First-principles data

According to r2SCAN meta-GGA, Ni3AuSb8 (space group R-3) has an energy of formation of -0.1 eV/atom.

Measurements on Li2TiO3 (C2/c) find a formation enthalpy of -1671 kJ/mol (298.15 K, National Bureau of Standards selected value). At the r2SCAN+U level, Li2TiO3 (space group Cmc21) shows an energy of formation of -2.8 eV/atom.

At the GGA-PBE level, MoSeCl3 (space group C2/c) shows an energy of formation of -0.8 eV/atom.

According to r2SCAN+rVV10, Ba2LaN2 (space group P63/mmc) has an energy of formation of -1.0 eV/atom.

According to r2SCAN+rVV10, NaNbSe2 (space group P63/mmc) has an energy of formation of -1.2 eV/atom.

When Ge2Sb2Te5 (P-3m1) is measured, the formation enthalpy is -96.16 kJ/mol (layered tetradymite-like, 298 K, silver-saturated, extrapolated from 455-505 K, EMF of galvanic cells). At the r2SCAN+D4 level, trigonal Ge2Sb2Te5 shows an energy of formation of -0.1 eV/atom.

At the r2SCAN+U level, Co2TeO6 (space group P21212) shows an energy of formation of -1.1 eV/atom.

According to GGA-PBE, CsLiZnCl4 (space group I-4) has an energy of formation of -1.7 eV/atom.